Computed values

PbSb2O6 (P-31m) (at 3 GPa) was studied in DFT (PBE), where its lowest zone-center optical phonon frequency (negative if imaginary) equals 80.73 1/cm, its average high-frequency dielectric constant equals 4.483, its static refractive index n(0) averaged over directions equals 2.117 and its n_e − n_o equals -0.055. In the lab, PbSb2O6 (P-31m) at ambient pressure shows a refractive index of 1.92 (at 589 nm, along c, immersion in Cargille liquids). Lu4CoNi2Ge12 (Pmm2) was studied in DFT (PBE), where its a-axis lattice constant equals 4.015 Å, its b-axis length equals 4.026 Å and its c-axis length equals 21.45 Å. Within DFT (PBEsol), YScV2Si4S4 (I4mm) (+1.6% biaxial strain in the (001) plane) is found to have a density of states within about 0.4 eV of the Fermi energy of 0.462 states/eV per atom, an E_strained − E_unstrained of 6.320 meV per atom and a direction-averaged in-plane stress σ_ip (positive for tension) of 4.103 GPa. Within PET-MAD-S 1.6 (machine-learned potential), NiSnSe (P213) (biaxially strained by -2% in the (111) plane) is found to have a volume of 18.1 Å^3/atom.